Calculated properties

lithium scandium manganese selenide (Li2ScMnSe4) (#10), Bi-for-Se substitution (next to 3 Li, 2 Mn and 1 Sc), 1/16 substitution | DFT-PBEsol | ΔE_sub: 2.1 eV
potassium lithium lutetium antimonide (KLi2LuSb2) (#164) | DFT-PBEsol | softest optical mode frequency at q = 0 (negative if unstable): 76.17 cm⁻¹
Pt2Si (I4/mmm) | WC | density of states within about 0.4 eV of the Fermi energy: 0.275 states/eV per atom
copper zirconium fluoride (CuZrF6) (#12) | PBEsol+U (remark: doubtful) | CBM effective mass: 1.62 m_e
intermetallic Mo2CoNi (#139) | SevenNet-0 (machine-learned potential) | cell volume per atom: 13 Å³/atom
Y6In2N (Fm-3m), Tl substituting for In, 1 in 8 | PET-OMat-S (machine-learned potential) | ΔE_sub: 0.3 eV
MgSnGe2O6 (#15), (001) surface plane, 8.0 Å thin film | DFT-PBEsol | ionization potential (IP): 6.3 eV
monazite-type BiPO4, Si-for-P substitution, 25% Si doping | TASK (remark: doubtful: the cells may be in different spin or electronic states, so their differences needn't come from the stated change) | theoretical width of the largest electronic gap close to E_F: 5.371 eV [measured: undoped BiPO4 (P21/c): band gap 4.49 eV (powder, diffuse reflectance)]